DFT results

Tl2PbBr2I2 [C2/m, monoclinic] by HSE06 → V/N 41 Å³ per atom
La2YScO8 [Cm, monoclinic] by r2SCAN+D3(BJ) → V/N 13 Å³ per atom
CdHg3SeS2Te [Cm, monoclinic] by vdW-DF3-opt1 → V/N 29 Å³ per atom
Be4TeO3 [Amm2, orthorhombic] by TM → V/N 10 Å³ per atom
CrAu4 [I4/m] by r2SCAN (remark: not the ground state) → V/N 17 Å³ per atom
MgIn2S4 [I-4] by LDA → V/N 24 Å³ per atom; vs expt.: MgIn2S4 (Fd-3m): volume = 21.80 Å³/atom (diffraction)
Ga2AlBN4 [P-42m], +0.75% biaxial strain in the (001) plane by PBEsol+D3 → V/N 10 Å³ per atom
Sn2Ge4SiC [Fmm2, orthorhombic], uniaxial [001] strain of +0.8% by vdW-DF2 → V/N 25 Å³ per atom
Ga2AlAs3 [P63mc, hexagonal] by r2SCAN → V/N 23 Å³ per atom
ScSbO4 [Cmmm, orthorhombic], uniaxial [010] strain of +1.6% by PBEsol → V/N 12 Å³ per atom
Sc6WO12 [R-3] by r2SCAN+D3(BJ) → V/N 11 Å³ per atom; vs expt.: volume = 11.64 Å³/atom (diffraction)
VCo [Pm-3m] by LAK → V/N 13 Å³ per atom
Mg2Zn3Al [R-3m, rhombohedral] by r2SCAN → V/N 17 Å³ per atom
TaAu [Cmme, orthorhombic] by r2SCAN+SOC → V/N 18 Å³ per atom
CaAgZn2Al [Imm2] by LDA → V/N 18 Å³ per atom
CaSnTe2 [R-3m, rhombohedral] by PET-MAD-S 1.6 (machine-learned potential) → V/N 33 Å³ per atom